Relaxed structures from a DFT study of Er on Sr's site in SrTiO3 (Pm-3m)

They can include metastable forms and reference structures, such as a clean host or a free molecule. Learned potentials proposed many of the starting structures, and made any amorphous part.

A periodic cell (ErO36Sr11Ti12, charge +1), relaxed in r2SCAN with forces of up to 0.15 eV/Å left:
60
Lattice="3.9067 7.8133 3.9067 3.9067 3.9067 -7.8133 -3.9067 7.8133 -3.9067" pbc="T T T"
Ti 1.892 9.79 -9.804
O 1.76 11.722 -9.776
Ti 1.891 13.647 -9.802
O 2.051 5.792 -7.801
Sr 3.859 7.807 -7.827
O 1.98 9.768 -7.8
Sr -0.036 11.712 -7.842
Sr 3.866 11.716 -7.818
O 1.966 13.679 -7.799
Sr 3.858 15.629 -7.83
O 2.28 3.909 -5.983
Ti 1.91 5.867 -5.867
O -1.7 7.819 -5.865
O 1.793 7.802 -5.863
Ti -1.994 9.733 -5.853
Ti 5.799 9.723 -5.9
Ti 1.895 9.767 -5.9
O 0.008 9.941 -5.879
O 2.109 11.726 -5.853
O -0.002 13.514 -5.871
Ti 1.888 13.656 -5.896
Ti 5.796 13.713 -5.902
O 1.79 15.647 -5.865
O 3.938 6.074 -5.847
O 3.925 9.613 -5.831
O 3.921 13.833 -5.824
O 3.936 17.376 -5.83
O 5.734 11.725 -5.731
Er 7.376 11.717 -4.075
O 1.907 2.003 -3.895
O 1.95 5.797 -3.916
O -1.904 5.854 -3.885
Sr -0.037 7.814 -3.9
Sr 3.859 7.805 -3.913
O -1.901 9.771 -3.886
O 1.934 9.781 -3.903
O 5.952 9.837 -3.893
Sr -0.035 11.698 -3.939
Sr 3.804 11.721 -3.925
O 1.899 13.682 -3.883
Sr 3.867 15.63 -3.916
Ti 1.896 5.845 -1.978
O 2.132 7.818 -1.975
Ti 1.893 9.753 -1.992
Ti 5.808 9.757 -1.953
O 3.929 9.976 -1.981
O 3.938 13.469 -1.98
Ti 1.908 13.693 -1.961
O -1.748 3.882 -1.938
O 1.763 3.899 -1.903
O 0.02 6.042 -1.925
O 0.016 9.596 -1.907
O 1.757 11.74 -1.93
O -1.746 11.75 -1.942
O 0.021 13.999 -1.813
O 1.997 5.905 0.024
Sr 3.873 7.804 -0.019
O 2.007 9.733 0.026
Sr 3.856 11.735 -0.012
O 3.931 9.446 2.09

A periodic cell (ErO36Sr11Ti12, charge +1), relaxed in r2SCAN with forces of up to 0.16 eV/Å left:
60
Lattice="3.9067 7.8133 3.9067 3.9067 3.9067 -7.8133 -3.9067 7.8133 -3.9067" pbc="T T T"
O -0.023 9.995 -9.729
O 2.037 9.877 -7.854
O 1.799 13.515 -7.873
Sr -0.002 11.683 -7.786
O 3.867 5.553 -6.146
O 2.045 15.638 -6.078
O 2.085 7.78 -6.006
O -0.044 9.579 -5.968
O 3.867 13.554 -6.011
Ti 1.973 5.803 -5.87
Ti 1.982 13.651 -5.871
O -0.06 6.008 -5.775
Ti -1.943 9.742 -5.839
Ti 1.992 9.734 -5.841
O 1.82 11.708 -5.782
O 5.7 15.637 -5.814
O 5.684 7.794 -5.74
O 3.891 9.867 -5.749
O 2.076 5.932 -3.965
O 6.128 10.027 -3.953
O 5.698 13.55 -3.954
Sr 0.042 7.794 -3.911
Sr 3.884 7.781 -3.894
O 1.833 9.663 -3.942
O -1.887 9.916 -3.941
Sr 0.017 11.687 -3.939
Sr 3.924 11.694 -3.911
O 2.032 13.841 -3.932
Sr 3.945 15.598 -3.928
O 1.86 17.401 -3.942
Er -3.693 7.621 -3.738
O -1.919 7.797 -2.237
O -0.044 13.512 -2.156
O 2.025 3.876 -2.106
O -0.034 5.754 -2.131
O 3.899 9.65 -2.125
O 2.032 11.719 -2.079
Ti 1.982 5.831 -1.952
Ti -1.931 9.75 -1.959
Ti 1.964 13.644 -1.969
O -0.049 2.083 -1.899
Ti -1.913 5.803 -1.933
O 3.884 5.94 -1.882
O 1.84 7.79 -1.901
Ti 1.982 9.732 -1.949
Ti 5.873 9.747 -1.944
O -0.037 9.831 -1.901
O 5.644 11.706 -1.861
O 1.62 15.615 -1.699
O 2.035 9.855 -0.055
Sr 0.026 3.865 0.001
O 1.805 5.737 -0.047
Sr 0.032 7.785 -0.005
Sr 3.92 7.78 -0.001
Sr 0.018 11.661 -0.02
Sr 3.915 11.684 0.006
O 1.683 13.596 -0.035
O 2.036 7.811 1.767
Ti 1.997 5.844 1.946
Ti 1.985 9.71 1.97

A periodic cell (ErO36Sr11Ti12, charge +1), relaxed in r2SCAN with forces of up to 0.16 eV/Å left:
60
Lattice="3.9067 7.8133 3.9067 3.9067 3.9067 -7.8133 -3.9067 7.8133 -3.9067" pbc="T T T"
O 1.635 11.714 -9.768
O 1.871 6.027 -7.852
O 1.921 9.691 -7.851
O 1.923 13.751 -7.855
Sr 0.016 11.711 -7.822
O 2.074 11.719 -5.97
Ti 2.008 5.851 -5.895
O 3.894 6.056 -5.94
O 3.884 9.607 -5.912
Ti -1.916 9.767 -5.897
O -0.033 9.91 -5.865
O -0.027 13.506 -5.903
Ti 1.968 13.673 -5.873
O 3.872 13.822 -5.899
O 3.883 17.373 -5.912
O 1.787 7.809 -5.792
Ti 1.991 9.755 -5.848
O 5.615 11.714 -5.771
Ti 5.88 13.642 -5.836
O 1.771 15.628 -5.784
O 1.961 5.69 -3.965
O 1.907 2.116 -3.944
Sr 0.013 3.912 -3.911
O -2.035 6.111 -3.932
Er -3.639 7.821 -3.877
Sr 0.05 7.812 -3.92
Sr 3.914 7.802 -3.925
O -2.024 9.507 -3.935
O 5.787 9.583 -3.943
O 1.947 9.869 -3.926
Sr 0.03 11.707 -3.948
Sr 3.908 11.722 -3.909
O 1.886 13.561 -3.917
Sr 3.922 15.63 -3.938
O 6.212 11.718 -2.319
O 2.104 7.806 -2.096
O -1.775 11.709 -2.131
O 2.118 15.62 -2.132
Ti 1.984 5.862 -1.953
O -0.026 6.034 -1.984
O -0.022 9.57 -1.969
Ti -1.913 9.787 -1.96
Ti 5.893 9.758 -2.009
O 3.899 9.992 -1.979
Ti 1.993 13.677 -1.979
Ti -1.93 5.842 -1.944
Ti 1.989 9.776 -1.943
O 1.726 11.736 -1.852
O 3.887 13.459 -1.946
O 1.751 3.878 -1.841
O -0.032 13.996 -1.818
Sr 0.004 3.913 -0.006
O 1.987 5.973 -0.018
Sr 0.028 7.811 0.006
Sr 3.932 7.816 -0.002
O 1.985 9.647 -0.013
Sr -0.005 11.711 -0.004
O 2.116 11.72 1.784
Ti 1.986 5.884 1.965
O 3.875 9.444 2.088

A periodic cell (ErO78Sr25Ti26, charge +1), relaxed in r2SCAN:
130
Lattice="11.72 3.9067 0 0 11.72 -3.9067 3.9067 0 11.72" pbc="T T T"
O 7.864 9.584 -1.962
Ti 1.938 9.767 -1.985
Ti 9.776 9.768 -1.953
O 1.783 11.716 -2.001
O 6.085 11.718 -1.956
O 9.64 11.725 -1.957
O 7.878 13.859 -1.97
O 0.037 6.027 -1.933
O 2.164 7.803 -1.935
O 5.742 7.807 -1.93
Ti 5.864 9.765 -1.946
O 3.955 9.935 -1.926
O 11.774 13.473 -1.935
Ti 9.771 13.664 -1.939
O 2.053 1.979 0.018
O 5.885 1.962 0.007
Sr 3.916 3.899 0.014
Sr 7.774 3.9 -0.001
O 5.903 5.845 0.006
O 9.882 5.781 0.012
O 2 5.852 0.011
Sr 3.927 7.815 -0.002
Sr 7.818 7.825 0.009
Sr 11.743 7.812 0.01
O 1.989 9.785 0.011
O 5.927 9.77 0.013
O 9.784 9.757 0.004
Sr 3.938 11.71 0.013
Sr 7.833 11.718 0.025
Sr 11.751 11.711 0.01
O 9.8 13.731 -0.001
O 10.114 3.902 1.831
Ti 1.938 1.923 1.925
O 7.874 5.674 1.947
O 3.946 9.619 1.943
Ti 1.981 9.754 1.92
O 9.936 11.722 1.924
O 3.956 1.78 1.995
Ti 5.86 1.942 1.965
O 2.15 3.912 1.981
O 5.749 3.903 1.968
Ti 1.98 5.834 1.955
Ti 5.877 5.855 1.96
Ti 9.779 5.868 1.965
O 3.952 6.008 1.964
O 11.775 6.045 1.952
O 1.852 7.819 1.97
O 6.056 7.806 1.962
O 9.655 7.797 1.951
O 11.757 9.624 1.951
Ti 5.883 9.764 1.964
Ti 9.791 9.776 1.955
O 7.848 9.899 1.995
O 2.131 11.718 1.975
O 5.763 11.716 1.967
O 7.85 13.538 1.995
Ti 9.792 13.684 1.972
O 11.759 13.81 1.974
O 1.974 1.929 3.918
O 5.936 1.943 3.918
Sr 3.933 3.89 3.901
Sr 7.815 3.907 3.94
Sr 11.742 3.898 3.897
O 9.821 5.793 3.9
O 1.984 5.871 3.921
O 5.912 5.862 3.911
Sr 3.936 7.793 3.886
Sr 7.835 7.821 3.918
Sr 11.754 7.814 3.905
O 5.844 9.765 3.931
O 9.823 9.782 3.905
Sr 3.932 11.714 3.903
Sr 7.839 11.72 3.916
Sr 11.734 11.703 3.895
O 9.828 13.643 3.918
O 13.753 13.695 3.941
O 3.943 2.092 5.839
Ti 13.7 5.837 5.828
O 9.959 7.806 5.826
O 7.857 9.598 5.849
Ti 13.658 13.632 5.83
Ti 5.881 1.955 5.871
O 6.034 3.905 5.874
O 9.66 3.907 5.907
O 3.945 5.705 5.852
O 11.763 5.716 5.898
Ti 5.875 5.879 5.863
Ti 9.792 5.861 5.873
O 7.851 6.015 5.863
O 5.711 7.827 5.866
O 13.57 7.809 5.875
Ti 13.695 9.744 5.861
Ti 5.874 9.796 5.875
Ti 9.78 9.766 5.861
O 11.768 9.923 5.878
O 6.135 11.718 5.877
O 9.656 11.716 5.881
O 13.903 11.737 5.889
O 11.775 13.518 5.892
Ti 9.751 13.674 5.866
O 3.959 10.085 6.006
O 5.836 1.944 7.838
Sr 3.94 3.923 7.785
Sr 7.818 3.911 7.819
Sr 11.741 3.901 7.808
O 13.77 5.833 7.847
O 5.894 5.861 7.821
O 9.805 5.887 7.822
Sr 3.93 7.815 7.822
Sr 7.83 7.814 7.82
Sr 11.728 7.818 7.794
O 5.939 9.742 7.829
O 9.803 9.741 7.818
O 13.727 9.756 7.825
Sr 7.824 11.714 7.831
Sr 11.724 11.702 7.816
O 13.804 13.744 7.828
O 7.856 2.124 9.749
Ti 13.658 5.892 9.737
Ti 5.862 1.93 9.786
O 5.699 3.886 9.771
O 9.971 3.905 9.75
O 7.85 5.68 9.775
Ti 5.86 5.863 9.772
Ti 9.754 5.855 9.771
O 11.775 6.016 9.78
O 13.917 7.79 9.789
O 3.96 1.623 9.929
O 13.584 3.904 9.886
Er 15.24 3.896 11.569

A periodic cell (ErO78Sr25Ti26, charge +1), relaxed in r2SCAN:
130
Lattice="11.72 3.9067 0 0 11.72 -3.9067 3.9067 0 11.72" pbc="T T T"
Er 0.17 11.54 -3.718
O 1.975 11.723 -2.228
O 3.849 9.677 -2.095
O 9.852 11.762 -2.113
O 7.787 13.574 -2.146
Ti 9.75 9.739 -1.976
Ti 5.849 9.766 -1.971
Ti 9.733 13.675 -1.959
O 1.774 7.835 -1.882
Ti 1.956 9.73 -1.929
O 7.769 9.895 -1.901
O 5.718 11.728 -1.898
O 11.68 13.933 -1.914
O 2.018 2.124 -0.033
Sr 3.89 3.924 -0.015
Sr 7.79 3.914 -0.009
O 1.836 5.763 -0.023
O 9.607 5.764 -0.045
O 5.88 5.945 -0.018
Sr 3.888 7.802 -0.008
Sr 7.781 7.804 -0.018
Sr 11.695 7.799 -0.016
O 5.722 9.687 -0.025
O 2.004 9.906 -0.038
O 9.796 9.877 -0.032
Sr 3.887 11.73 -0.004
Sr 7.785 11.717 -0.014
Sr 11.68 11.704 -0.002
O 9.643 13.595 -0.042
O 11.672 5.575 1.667
O 2.005 7.822 1.808
O 9.872 7.804 1.837
O 7.774 9.662 1.844
O 5.906 11.723 1.818
O 11.678 13.595 1.825
Ti 1.934 1.967 1.948
Ti 5.84 1.956 1.943
O 5.912 3.912 1.856
O 3.852 5.753 1.873
Ti 9.742 5.825 1.925
Ti 1.915 5.871 1.937
Ti 5.837 5.862 1.943
Ti 5.826 9.772 1.936
Ti 9.741 9.751 1.926
Ti 9.74 13.668 1.947
O 3.853 2.043 2.034
O 1.754 3.898 2.042
O 9.556 3.922 2.031
O 7.77 5.985 2.004
O 5.713 7.825 2.036
Ti 1.919 9.774 1.968
O 3.863 9.861 2.026
O 11.674 9.884 2.006
O 9.634 11.727 2.003
O 1.777 1.827 3.849
O 5.94 2.042 3.873
Sr 3.881 3.918 3.896
Sr 7.772 3.913 3.904
Sr 11.676 3.911 3.929
O 5.744 5.784 3.891
O 1.97 5.996 3.888
O 9.858 5.95 3.861
Sr 3.867 7.804 3.878
Sr 7.785 7.811 3.879
Sr 11.678 7.843 3.92
O 9.629 9.699 3.885
O 5.92 9.933 3.9
Sr 3.873 11.72 3.901
Sr 7.813 11.724 3.862
Sr 11.677 11.721 3.897
O 13.509 13.572 3.879
O 9.835 13.753 3.888
O 3.867 1.885 5.716
O 7.775 5.788 5.738
O 13.713 7.823 5.704
O 3.854 9.664 5.667
O 9.802 3.913 5.758
Ti 5.831 5.853 5.845
Ti 9.738 5.862 5.841
O 5.912 7.838 5.761
O 11.671 9.69 5.764
Ti 5.822 9.758 5.837
Ti 9.733 9.772 5.847
Ti 13.638 9.773 5.845
O 9.823 11.728 5.765
Ti 5.832 1.944 5.86
O 7.778 2.043 5.934
O 5.741 3.909 5.941
O 13.549 3.915 5.939
Ti 13.64 5.868 5.864
O 3.864 5.95 5.9
O 11.675 5.96 5.924
O 9.616 7.828 5.897
Ti 9.751 13.678 5.86
Ti 13.677 13.691 5.859
O 7.739 9.911 5.953
O 13.543 11.747 5.988
O 11.688 13.777 5.988
O 5.54 11.736 6.131
O 5.721 1.811 7.798
Sr 3.878 3.901 7.798
Sr 7.793 3.9 7.795
Sr 11.69 3.914 7.805
O 9.63 5.799 7.782
O 5.895 5.968 7.785
O 13.718 5.988 7.769
Sr 3.874 7.781 7.787
Sr 7.796 7.797 7.788
Sr 11.693 7.802 7.805
O 5.573 9.713 7.792
O 13.555 9.665 7.786
O 9.803 9.841 7.791
Sr 7.811 11.734 7.797
Sr 11.667 11.686 7.79
O 9.605 13.614 7.79
O 13.928 13.959 7.776
O 7.75 1.808 9.643
O 5.92 3.913 9.621
O 13.722 3.929 9.587
O 11.66 5.767 9.648
Ti 5.84 5.833 9.747
Ti 9.751 5.861 9.746
O 9.821 7.822 9.67
O 15.581 9.668 9.668
Ti 5.832 1.942 9.784
O 3.847 2.102 9.829
O 9.601 3.908 9.807
Ti 13.673 5.836 9.777
O 7.758 5.984 9.817
O 13.506 7.831 9.834

A periodic cell (ErO36Sr11Ti12, charge +1), relaxed in r2SCAN with forces of up to 0.14 eV/Å left:
60
Lattice="3.9067 7.8133 3.9067 3.9067 3.9067 -7.8133 -3.9067 7.8133 -3.9067" pbc="T T T"
Ti 1.893 9.791 -9.817
O 1.99 7.801 -9.659
O 1.975 15.652 -9.609
O 0.01 9.759 -9.534
Sr -0.008 11.728 -7.851
O 2.118 9.87 -7.795
O 1.847 13.569 -7.808
O 3.925 5.84 -6.004
O 2 7.813 -5.956
O -0.004 9.722 -5.998
O 3.934 13.643 -5.974
O 1.975 15.64 -5.989
Ti 1.965 5.823 -5.918
Ti -1.964 9.774 -5.909
Ti 1.935 9.751 -5.913
Ti 1.911 13.661 -5.929
O 1.943 3.911 -5.671
O -0.006 5.898 -5.721
O 3.938 9.805 -5.688
O 1.946 11.723 -5.739
O 0.002 13.669 -5.745
O -2.045 7.818 -5.608
Sr 3.916 15.619 -3.954
O 2.09 5.964 -3.901
Sr -0.019 7.819 -3.946
Sr 3.877 7.796 -3.943
O 1.825 9.685 -3.9
O -1.77 9.919 -3.879
O 6.155 10.007 -3.882
Sr 0.003 11.73 -3.946
Sr 3.892 11.71 -3.949
O 5.758 13.513 -3.885
O 2.066 13.813 -3.891
O 1.928 3.894 -2.051
O -0.002 5.868 -2.106
O 3.937 9.772 -2.129
Ti 1.905 5.859 -2.024
O -1.934 7.821 -2.049
Ti -1.979 9.74 -2.03
Ti 1.923 9.746 -2.007
Ti 5.855 9.78 -1.998
O 1.957 11.742 -2.018
Ti 1.975 13.655 -2.017
O 0.011 13.762 -2.037
O 1.965 7.815 -1.852
O 0.027 9.772 -1.8
O 0.013 1.856 -1.67
Sr 3.886 7.798 -0.103
Sr -0.024 3.888 -0.047
O 1.833 5.771 0.012
Sr -0.02 7.815 -0.047
O 5.692 9.631 0.035
O 2.146 9.842 0.015
Sr -0.029 11.71 -0.036
Sr 3.897 11.733 -0.05
O 1.714 13.629 0.025
Ti 1.909 5.816 1.888
O 2.079 7.815 1.926
Ti 1.925 9.785 1.891
Er 3.841 7.709 3.445

A periodic cell (ErO78Sr25Ti26, charge +1), relaxed in r2SCAN:
130
Lattice="11.72 3.9067 0 0 11.72 -3.9067 3.9067 0 11.72" pbc="T T T"
Er 0.25 11.724 -3.847
O 2.093 7.823 -2.096
O 7.799 9.593 -1.974
Ti 5.867 9.758 -1.969
Ti 9.768 9.751 -1.969
O 3.877 9.947 -1.971
O 11.703 9.918 -1.97
O 6.017 11.718 -2.037
O 11.699 13.48 -2.022
Ti 9.786 13.666 -1.982
O 5.668 7.816 -1.886
Ti 1.96 9.746 -1.938
O 1.636 11.712 -1.931
O 9.597 11.716 -1.867
O 7.812 13.874 -1.935
O 1.878 1.686 -0.005
O 5.862 2.021 -0.008
Sr 3.936 3.918 -0.013
Sr 7.809 3.904 0.008
O 5.871 5.781 -0.011
O 1.925 5.967 -0.022
O 9.656 6.003 -0.019
Sr 3.896 7.8 -0.004
Sr 7.792 7.811 -0.01
Sr 11.695 7.816 -0.004
O 1.907 9.691 -0.026
O 9.736 9.661 -0.011
O 5.854 9.841 -0.012
Sr 3.912 11.714 0.017
Sr 7.806 11.711 0
Sr 11.701 11.713 -0.007
O 9.777 13.818 -0.031
O 10.099 3.897 1.629
O 2.073 3.883 1.8
O 9.855 11.724 1.832
O 3.877 1.773 1.935
Ti 5.885 1.948 1.946
Ti 5.87 5.841 1.947
Ti 9.788 5.839 1.926
Ti 1.949 5.863 1.934
O 3.89 5.979 1.925
O 11.699 6.023 1.866
O 5.981 7.797 1.874
O 3.891 9.631 1.897
O 11.698 9.638 1.942
Ti 9.755 9.746 1.941
Ti 5.847 9.757 1.937
O 2.048 11.71 1.857
O 7.788 13.559 1.943
Ti 9.757 13.673 1.943
Ti 1.966 1.961 1.969
O 5.676 3.894 2.022
O 7.81 5.653 1.982
O 1.818 7.806 2.025
O 9.618 7.801 2.043
Ti 1.949 9.772 1.976
O 7.784 9.879 1.969
O 5.729 11.713 2.034
O 11.707 13.778 1.985
O 5.843 1.861 3.899
O 1.908 2.015 3.878
Sr 3.893 3.908 3.904
Sr 7.783 3.901 3.938
Sr 11.716 3.9 3.929
O 1.942 5.749 3.879
O 9.789 5.702 3.871
O 5.83 5.948 3.904
Sr 3.898 7.785 3.863
Sr 7.802 7.806 3.888
Sr 11.713 7.812 3.892
O 5.762 9.665 3.916
O 9.742 9.858 3.895
Sr 3.911 11.718 3.923
Sr 7.824 11.716 3.876
Sr 11.71 11.716 3.89
O 9.716 13.584 3.895
O 13.73 13.757 3.906
O 9.869 7.804 5.734
O 6.012 11.714 5.722
O 13.828 11.725 5.737
Ti 5.841 1.947 5.846
O 3.89 2.064 5.806
O 5.956 3.906 5.778
O 3.893 5.73 5.85
Ti 9.76 5.852 5.847
O 7.793 5.994 5.817
Ti 5.866 9.776 5.845
Ti 9.767 9.767 5.841
Ti 13.673 9.782 5.841
O 11.706 9.896 5.838
O 11.691 13.513 5.804
Ti 9.786 13.667 5.844
O 9.631 3.906 5.946
O 11.713 5.745 5.886
Ti 5.847 5.864 5.853
Ti 13.669 5.861 5.884
O 13.541 7.806 5.925
O 7.778 9.619 5.868
O 9.605 11.711 5.923
Ti 13.678 13.701 5.887
O 5.682 7.837 5.975
O 3.869 10.081 6.032
O 5.77 2.038 7.823
Sr 3.897 3.925 7.771
Sr 7.807 3.902 7.8
Sr 11.716 3.91 7.814
O 5.854 5.751 7.807
O 13.732 5.767 7.812
O 9.715 5.946 7.794
Sr 3.884 7.804 7.806
Sr 7.829 7.788 7.792
Sr 11.717 7.807 7.796
O 9.752 9.675 7.796
O 13.65 9.852 7.793
O 5.778 10.017 7.809
Sr 7.845 11.719 7.798
Sr 11.713 11.704 7.795
O 13.574 13.514 7.794
O 9.88 3.902 9.675
O 11.691 6.02 9.706
O 13.85 7.796 9.654
Ti 5.871 1.941 9.757
O 7.775 2.095 9.787
O 13.421 3.902 9.846
O 7.785 5.695 9.769
Ti 5.856 5.847 9.757
Ti 13.676 5.839 9.797
Ti 9.772 5.859 9.753
O 3.869 1.617 9.95
O 5.66 3.874 9.873

A periodic cell (ErO36Sr11Ti12, charge +1), relaxed in HSE06 with forces of up to 0.15 eV/Å left:
60
Lattice="3.9067 7.8133 3.9067 3.9067 3.9067 -7.8133 -3.9067 7.8133 -3.9067" pbc="T T T"
Ti 1.873 9.789 -9.816
O 1.792 11.724 -9.766
Ti 1.874 13.648 -9.807
O 2.054 5.801 -7.794
Sr 3.857 7.802 -7.834
O 1.981 9.767 -7.793
Sr -0.047 11.71 -7.84
Sr 3.868 11.718 -7.826
O 1.97 13.678 -7.793
Sr 3.855 15.632 -7.837
O 2.249 3.909 -5.972
Ti 1.896 5.865 -5.872
O -1.73 7.821 -5.86
O 1.829 7.803 -5.858
Ti -2.006 9.726 -5.857
Ti 5.785 9.724 -5.899
Ti 1.882 9.771 -5.906
O 0.017 9.909 -5.865
O 2.092 11.728 -5.853
O 0.009 13.545 -5.863
Ti 1.872 13.653 -5.901
Ti 5.782 13.708 -5.906
O 1.829 15.647 -5.862
O 3.948 6.038 -5.846
O 3.932 9.644 -5.826
O 3.929 13.804 -5.823
O 3.945 17.412 -5.834
O 5.771 11.724 -5.737
Er 7.408 11.717 -4.06
O 1.922 2 -3.893
O 1.96 5.805 -3.908
O -1.917 5.873 -3.881
Sr -0.046 7.813 -3.91
Sr 3.853 7.802 -3.913
O -1.915 9.761 -3.883
O 1.946 9.782 -3.892
O 5.961 9.831 -3.888
Sr -0.038 11.701 -3.942
Sr 3.817 11.722 -3.928
O 1.918 13.68 -3.876
Sr 3.851 15.631 -3.923
Ti 1.881 5.843 -1.978
O 2.107 7.82 -1.974
Ti 1.876 9.749 -1.999
Ti 5.79 9.752 -1.957
O 3.941 9.947 -1.976
O 3.948 13.503 -1.968
Ti 1.891 13.688 -1.973
O -1.774 3.881 -1.938
O 1.802 3.902 -1.909
O 0.027 6.01 -1.932
O 0.024 9.627 -1.919
O 1.797 11.743 -1.922
O -1.771 11.752 -1.944
O 0.031 13.965 -1.828
O 1.991 5.902 0.03
Sr 3.863 7.803 -0.024
O 2.004 9.732 0.033
Sr 3.843 11.73 -0.015
O 3.94 9.484 2.076

A periodic cell (ErO36Sr11Ti12, net moment 1 μB), relaxed in HSE06 with forces of up to 0.10 eV/Å left:
60
Lattice="3.9067 7.8133 3.9067 3.9067 3.9067 -7.8133 -3.9067 7.8133 -3.9067" pbc="T T T"
Ti 1.916 9.792 -9.77
Ti 1.924 13.638 -9.793
O 1.96 11.724 -9.657
O 0.029 9.742 -9.569
O 2.136 9.683 -7.817
Sr -0.003 11.711 -7.824
Sr 3.884 11.722 -7.834
O 1.789 13.756 -7.831
Sr 3.893 15.626 -7.826
O 3.937 5.777 -6.155
O 0.026 9.793 -6.007
O 1.992 11.725 -5.952
O 3.931 13.687 -6.018
Ti 1.921 5.878 -5.872
Ti 5.823 9.739 -5.888
Ti 1.932 9.779 -5.871
Ti 1.912 13.659 -5.873
Ti 5.821 13.689 -5.878
O 1.986 7.801 -5.776
Ti -1.967 9.745 -5.834
O 1.94 15.641 -5.811
O 0.022 5.81 -5.68
O 3.939 9.774 -5.686
O 0.007 13.639 -5.721
O 5.915 11.725 -5.645
Er 7.591 11.673 -3.952
O 2.142 5.755 -3.936
Sr -0.007 7.814 -3.917
Sr 3.888 7.82 -3.896
O -1.727 9.685 -3.894
O 6.157 9.752 -3.905
O 1.83 9.864 -3.902
Sr -0.015 11.72 -3.907
Sr 3.878 11.733 -3.913
O 2.099 13.604 -3.91
O 5.7 13.787 -3.911
Sr 3.885 15.63 -3.912
O 0.006 5.897 -2.155
O 6.005 11.719 -2.178
O 3.943 9.825 -2.114
O 0.009 13.754 -2.119
O 2.037 15.634 -2.064
Ti 1.922 5.854 -1.982
O 2 7.817 -2.049
Ti 1.919 9.768 -1.972
Ti 1.908 13.693 -1.971
O 1.902 3.9 -1.867
Ti 5.834 9.75 -1.937
O 0.028 9.754 -1.786
O 1.928 11.745 -1.826
O 0.034 1.784 -1.644
Sr -0.022 3.884 -0.022
O 1.802 5.966 0.009
Sr 3.903 7.802 -0.015
O 2.15 9.652 0.033
O 5.7 9.875 -0.004
Sr 3.898 11.713 -0.012
O 1.633 13.927 0.006
O 2.033 11.722 1.816
O 1.968 3.917 1.882

A periodic cell (ErO36Sr11Ti12, charge +1), relaxed in DD-RSH-CAM with forces of up to 0.12 eV/Å left:
60
Lattice="3.9067 7.8133 3.9067 3.9067 3.9067 -7.8133 -3.9067 7.8133 -3.9067" pbc="T T T"
Ti 1.882 9.787 -9.811
Ti 1.883 13.65 -9.801
O 1.847 11.724 -9.748
O 2.048 5.8 -7.798
Sr 3.854 7.806 -7.837
O 1.974 9.769 -7.79
Sr -0.048 11.71 -7.839
Sr 3.851 11.717 -7.836
O 1.962 13.68 -7.791
Sr 3.85 15.629 -7.839
O 2.209 3.909 -5.96
Ti 1.902 5.868 -5.869
O -1.757 7.821 -5.862
O 1.863 7.803 -5.86
Ti -2.001 9.731 -5.854
Ti 5.781 9.725 -5.901
Ti 1.889 9.768 -5.905
O 0.022 9.878 -5.859
O 2.056 11.728 -5.851
O 0.013 13.574 -5.86
Ti 1.877 13.656 -5.899
Ti 5.781 13.708 -5.908
O 1.856 15.649 -5.863
O 3.949 6.003 -5.849
O 3.933 9.673 -5.827
O 3.93 13.774 -5.823
O 3.944 17.447 -5.836
O 5.792 11.724 -5.745
Er 7.41 11.716 -4.055
O 1.93 1.991 -3.895
O 1.966 5.809 -3.907
O -1.912 5.87 -3.88
Sr -0.044 7.809 -3.916
Sr 3.843 7.799 -3.915
O -1.91 9.76 -3.881
O 1.946 9.781 -3.892
O 5.951 9.829 -3.892
Sr -0.042 11.699 -3.942
Sr 3.804 11.722 -3.924
O 1.917 13.684 -3.878
Sr 3.854 15.634 -3.924
Ti 1.886 5.841 -1.976
O 2.075 7.82 -1.971
Ti 1.882 9.752 -1.997
Ti 5.794 9.752 -1.955
O 3.943 9.917 -1.975
O 3.951 13.531 -1.964
Ti 1.896 13.689 -1.97
O -1.801 3.879 -1.942
O 1.831 3.902 -1.907
O 0.03 5.981 -1.937
O 0.027 9.654 -1.927
O 1.822 11.743 -1.923
O -1.804 11.754 -1.94
O 0.026 13.926 -1.839
O 1.987 5.901 0.031
Sr 3.857 7.806 -0.027
O 1.997 9.735 0.033
Sr 3.846 11.731 -0.016
O 3.938 9.523 2.068

A periodic cell (ErO36Sr11Ti12, net moment 1 μB), relaxed in DD-RSH-CAM with forces of up to 0.15 eV/Å left:
60
Lattice="3.9067 7.8133 3.9067 3.9067 3.9067 -7.8133 -3.9067 7.8133 -3.9067" pbc="T T T"
Ti 1.918 9.792 -9.77
O 1.96 11.727 -9.672
O 0.03 9.746 -9.593
Sr 3.882 7.798 -7.83
O 2.107 9.698 -7.815
Sr -0.009 11.71 -7.819
Sr 3.878 11.722 -7.835
O 1.81 13.743 -7.832
Sr 3.889 15.622 -7.828
O 3.942 5.788 -6.119
O 0.033 9.786 -5.985
O 3.93 13.683 -5.99
Ti 1.927 5.881 -5.873
Ti 1.938 9.781 -5.861
O 1.986 11.726 -5.937
Ti 1.914 13.657 -5.874
Ti 5.822 13.685 -5.877
O 1.985 7.803 -5.796
Ti -1.959 9.747 -5.836
O 1.946 15.64 -5.825
O 0.026 5.81 -5.707
O 3.945 9.777 -5.705
O 5.921 11.724 -5.662
O 0.011 13.648 -5.742
Er 7.579 11.67 -3.953
O 2.117 5.764 -3.939
Sr -0.019 7.813 -3.921
Sr 3.881 7.813 -3.897
O -1.755 9.695 -3.895
O 1.851 9.844 -3.905
O 6.132 9.764 -3.91
Sr -0.018 11.714 -3.913
Sr 3.872 11.733 -3.915
O 2.074 13.62 -3.916
O 5.727 13.765 -3.911
Sr 3.886 15.631 -3.908
O 5.999 11.72 -2.161
O 0.007 5.895 -2.13
O 3.951 9.823 -2.097
O 0.012 13.754 -2.09
O 2.026 15.637 -2.053
Ti 1.927 5.855 -1.982
O 1.992 7.814 -2.039
Ti -1.975 9.736 -1.979
Ti 1.929 9.769 -1.969
Ti 1.913 13.694 -1.969
O 1.901 3.899 -1.88
Ti 5.842 9.749 -1.937
O 1.927 11.745 -1.85
O 0.031 9.75 -1.815
O 0.036 1.8 -1.674
O 1.829 5.958 0.01
Sr 3.893 7.802 -0.014
O 2.131 9.665 0.04
O 5.714 9.867 -0.008
Sr 3.885 11.717 -0.01
O 1.67 13.896 0.009
O 2.024 11.721 1.845
O 1.971 3.921 1.898
Ti 1.922 5.835 1.92
